DFT results

crystal  symmetry  measured  theory  result
titanium niobium carbide (Ti₃NbC₄)  R3̄m, #166  Ti0.75Nb0.25C (alloy, Fm-3m): Young's modulus = 497 GPa (nanoindentation)  SevenNet-0 (machine-learned potential)  shear modulus (Hill average) 141.6 GPa; Young's modulus (Hill average) 361.4 GPa; elastic constant C11 449.0 GPa; elastic constant C12 168.2 GPa; elastic constant C13 192.2 GPa; elastic constant C33 420.8 GPa
Hf₂ZrVZn₂Ga₂  C222, #21  -  PET-OMat-S (machine-learned potential)  shear modulus (Hill average) 46.28 GPa; Young's modulus (Hill average) 121.5 GPa; highest zone-centre vibration of the computed cell 230.6 cm⁻¹; energy of mixing from HfZrZnGa and HfVZnGa in the I-4m2 structure 29.02 meV/atom; Poisson's ratio (Hill average) 0.313; longitudinal speed of sound in a polycrystal 4.288 km/s
Cs2PdPt2Se4  Fmmm  -  MACE-MPA-0 (machine-learned potential)  shear modulus (Hill average) 5.86 GPa; Young's modulus (Hill average) 15.86 GPa; highest zone-centre vibration of the computed cell 229.8 cm⁻¹; energy of mixing from Cs2Pt3Se4 and Cs2Pd3Se4 in the Fmmm structure -10.19 meV/atom; Poisson's ratio (Hill average) 0.353; longitudinal speed of sound in a polycrystal 2.000 km/s
hafnium cobalt boride (HfCo₃B)  Pm3̄m, #221  -  DFT-LDA  shear modulus (Hill average) 118.2 GPa; Young's modulus (Hill average) 307.2 GPa; elastic constant C11 497.7 GPa; elastic constant C12 134.9 GPa; elastic constant C44 88.12 GPa; Poisson's ratio (Hill average) 0.300
tantalum tungsten molybdenum silicide (TaW₂MoSi₈)  Cmmm, #65  -  PET-OMat-S (machine-learned potential)  shear modulus (Hill average) 152.5 GPa; Young's modulus (Hill average) 365.3 GPa; Poisson's ratio (Hill average) 0.198; longitudinal speed of sound in a polycrystal 6.843 km/s; transverse speed of sound in a polycrystal 4.199 km/s; elastic Debye temperature 573.8 K
CuSbN₂  I4̄2d, #122  -  GGA-PBEsol  shear modulus (Hill average) 41.54 GPa; Young's modulus (Hill average) 113.7 GPa; elastic constant C11 167.5 GPa; elastic constant C12 124.0 GPa; elastic constant C13 127.8 GPa; elastic constant C33 204.7 GPa
hafnium vanadium tungsten silicide (HfVWSi₆)  Fmm2, #42  -  PET-MAD-S 1.6 (machine-learned potential)  shear modulus (Hill average) 124.1 GPa; Young's modulus (Hill average) 295.0 GPa; Poisson's ratio (Hill average) 0.188; longitudinal speed of sound in a polycrystal 6.462 km/s; transverse speed of sound in a polycrystal 4.004 km/s; elastic Debye temperature 547.1 K
lanthanum yttrium aluminum nitride (La₂YAlN)  P4/mmm, #123  -  PET-OMAD-S (machine-learned potential)  shear modulus (Hill average) 31.97 GPa; Young's modulus (Hill average) 83.17 GPa; highest zone-centre vibration of the computed cell 305.7 cm⁻¹; Poisson's ratio (Hill average) 0.301; longitudinal speed of sound in a polycrystal 4.502 km/s; transverse speed of sound in a polycrystal 2.402 km/s